1. periclase (MgO), (110) surface, 11.9 Å thin film: r²SCAN+rVV10 CBM depth below vacuum 2.2 eV; vs experiment: MgO (Fm-3m): electron affinity 0.85 eV
2. rutile ZnF2, Cu-for-Zn substitution, site fraction 1/8: MACE-MPA-0+D3(BJ) (machine-learned potential) substitution energy 2.7 eV
3. Sr2ZrTiO6 (#25): RPBE ΔEf -3.1 eV per atom
4. Ga2NAs(11-20) surface (#160), 5.4 Å thin film: PBE surface energy σ 0.4 J/m²
5. GaAl4P5(100) surface (#82), 8.7 Å thin film: PBE surface energy σ 1.4 J/m²
6. TiTaC2 (R-3m), P substituting for C, 1 in 14: PBEsol a 3.128 Å, unit-cell parameter c 15.27 Å, mean distance between the dopant and its 6 nearest neighbours 2.358 Å, volume change per atom 3.268 %
7. CuAu-ordered AlInAs2: PET-OMAD-S (machine-learned potential) V/N 25 Å3/atom
8. TiV3Co3PdSi4 (#6): SevenNet-l3i5 (machine-learned potential) V/N 13 Å3/atom
9. ScSb3Se4Te2 (#8), neutral Sc interstitial, 30-atom cell, μi = μi(pure element): PBE+D3(BJ) E_form -0.8 eV
10. WMoN2 (P63/mmc), neutral W vacancy, 32-atom cell: PBE electronic density of states near the Fermi level (within about 0.4 eV) 0.356 states/eV per atom
11. BaPbZr2O6 (#25), neutral O vacancy defect (6-fold site), 30 atoms per supercell: HSE06@PBE calculated maximum gap around the Fermi energy 3.700 eV, calculated HOMO-LUMO gap 0.162 eV
12. NiSi2(111) surface (#225), 15.6 Å thin film: PBE workfunction 4.6 eV; vs experiment: NiSi2 (Fm-3m): work function 5.03 eV
13. La6In2CO (#123): r2SCAN electronic density of states near the Fermi level (within about 0.4 eV) 0.552 states/eV per atom
14. BaSrHfZrO6 (#129): r2SCAN (remark: doubtful: it includes the strain energy of another functional's geometry) mixing enthalpy with respect to P4/mmm BaSrHf2O6 and P4/mmm BaSrZr2O6 -0.238 meV per atom
15. TaC (F-43m): PBE V/N 14 Å3/atom; vs experiment: TaC (Fm-3m): volume 11.04 Å³/atom (diffraction)
16. zinc-blende GaSb (F-43m), (110) surface, 17.1 Å film: LDA surface energy σ 0.7 J/m²
17. MoP2(100) surface (#12), 3.7 Å thin film: PBEsol electronic density of states near the Fermi level (within about 0.2 eV) 0.566 states/eV per atom
18. In5As4Sb(100) surface (#119), 4.4 Å thin film: LDA (remark: doubtful: it includes the strain energy of another functional's geometry) surface energy σ 0.5 J/m²
19. VMnB (#69): PBEsol magnetization M 0.1 μB/atom
20. TaNb4N5 (#38), Cl-for-N substitution (site 5 of 5), dopant: Cl, 20%: LDA electronic density of states near the Fermi level (within about 0.4 eV) 0.317 states/eV per atom
21. NaAlSi (#129), neutral interstitial O, 24-atom cell, μi = μi(pure element): LDA (remark: doubtful: it includes the strain energy of another functional's geometry) E_form -3.9 eV
22. PtPdSi (I-4m2), (100) surface, 12.1 Å film: r²SCAN+rVV10 calculated electronic band gap 0.0 eV
23. Ru2CoPt4Ge2Si2 (#156): MACE-MPA-0 (machine-learned potential) V/N 15 Å3/atom
24. Nb2W2S6TeSe (#6): vdW-DF-cx V/N 20 Å3/atom